DFT results

CdS in No. 223 | PBE | computed bandgap 1.26 eV; vs expt.: CdS (hexagonal, P63mc): band gap 2.42 eV
BaNiSe₂ in No. 129 | r²SCAN | maximum local magnetic moment 0.95 μ_B | magnetisation μ0M 0.00 T | magnitude of the spin polarisation of the Fermi-level density of states 0.0 % | energetic preference for ferromagnetism over the lowest-lying alternative ordering -50 meV per magnetic atom
La₃CN in No. 12 | HSE06 | net spin moment 0.31 μ_B/atom
Ni3Pt3Ge2Si in P-62m | r²SCAN | incompressibility 204 GPa
RbSrBi in P63/mmc | r²SCAN | mean atomic volume 39.0 A^3/atom
Sr₃MnO₄ in No. 69 | r2SCAN+U | theoretical density 4.70 g/cc
Li₄GeO₄ in No. 215 | r²SCAN | net spin moment 0.00 μ_B/atom
LuBiF₆ in No. 67 | r²SCAN | ΔEf -3.46 eV atom⁻¹
Co₂NiGe in No. 63 | r²SCAN | net spin moment 0.00 μ_B/atom
La₅Tl₃I in No. 193 | PBE | ΔEf -0.54 eV atom⁻¹
La₆OsInPb in No. 71 | r²SCAN | net spin moment 0.00 μ_B/atom
Y₂PdSi₃ in No. 191 | r²SCAN | shear modulus 70 GPa | modulus of elasticity 173 GPa
PbI₂ in No. 64 | PBE | mean atomic volume 50.6 A^3/atom; vs expt.: PbI2 (R-3m): volume 41.84 Å³/atom (diffraction)
ScIrS₃ in No. 62 | HSE06 | computed bandgap 1.68 eV
NaHF(BF₄) in No. 2 | HSE06 | computed bandgap 10.02 eV
BaHfF6 in P21212 | r2SCAN+rVV10 | mean atomic volume 13.3 A^3/atom